DFT results

compound & symmetry & system & theory & average volume per atom [Å³ per atom] & lab value \\
\hline
rhombohedral Ni$_3$C (nickel carbide) & R$\bar{3}$c & (0001) in-plane biaxial strain of +2.4% & MS0 & 9.7 & - \\
orthorhombic Si$_7$C & Amm2 & - & Tersoff (force field) & 17.2 & - \\
triclinic SrHfSe$_3$ (strontium hafnium selenide) & P$\bar{1}$ & - & hybrid DFT (HSE06) & 28.6 & - \\
orthorhombic VRu$_3$ & Pmm2 & - & MACE-MPA-0 (machine-learned potential) & 13.8 & - \\
palmierite-type Ba$_3$Nb$_2$O$_8$ & - & (10$\bar{1}$0) in-plane biaxial strain of -3% & SevenNet-0 (machine-learned potential) & 17.8 & unstrained Ba3Nb2O8 (R-3m): volume 17.29 Å³/atom (diffraction) \\
zinc-blende lithium fluoride & F$\bar{4}$3m & - & hybrid DFT (HSE06) & 10.0 & LiF (Fm-3m): volume 8.17 Å³/atom (diffraction) \\
hexagonal Hf$_2$Ta$_2$Al$_3$ & P6/mmm & - & BLYP & 18.5 & - \\
orthorhombic TaPt & Pmma & - & mBEEF & 15.6 & - \\
Ti$_2$ZnN MAX phase & - & - & r²SCAN+rVV10 & 12.9 & - \\
tetragonal BaNiSi & P4/nmm & - & MACE-MPA-0 (machine-learned potential) & 28.1 & - \\
tetragonal Mg$_2$YAu$_2$ & I4/mmm & - & DFT (LDA) & 20.1 & - \\
tetragonal Nb$_2$MoZn & P4/mmm & under uniaxial strain of -1.5% in the [110] direction & hybrid DFT (HSE06) & 16.3 & - \\
hexagonal HgScAu$_2$Si$_2$ & P$\bar{6}$m2 & - & DFT (r2SCAN) & 18.5 & - \\
hexagonal BiTeF & P6$_3$mc & (0001) in-plane biaxial strain of +1% & PBE0-1/3+SOC & 29.0 & - \\
tetragonal ordered Cd$_{0.5}$Zn$_{0.5}$GeSb$_2$ & I$\bar{4}$ & - & DFT (r2SCAN) & 30.0 & - \\
rhombohedral MgGeSe$_3$ & R$\bar{3}$ & - & hybrid DFT (HSE06) & 22.3 & - \\
orthorhombic PtPdCoNi & Imma & - & PET-OMat-S (machine-learned potential) & 13.3 & - \\
cubic MgPtCuGa & F$\bar{4}$3m & - & DFT (r2SCAN) & 14.5 & - \\
orthorhombic Si$_5$C & Imm2 & - & MS-B86bl & 16.5 & - \\
CaGe4O9 & C2 & -0.5% biaxial strain in the (010) plane & DFT-PBEsol & 12.0 & - \\
rhombohedral ordered Mg$_{0.25}$Cd$_{0.5}$Hg$_{0.25}$O & R3m & - & PET-OMat-S (machine-learned potential) & 16.1 & - \\
trigonal ordered Mg$_{0.25}$Cd$_{0.75}$S & P3m1 & under uniaxial strain of +1.5% in the [0001] direction & HSEsol & 24.2 & - \\
AsNS2F6 & C2/m & - & HSE06+D3(BJ) & 16.0 & - \\
trigonal WMo$_2$O$_8$ & P$\bar{3}$m1 & - & vdW-DF-cx & 14.6 & - \\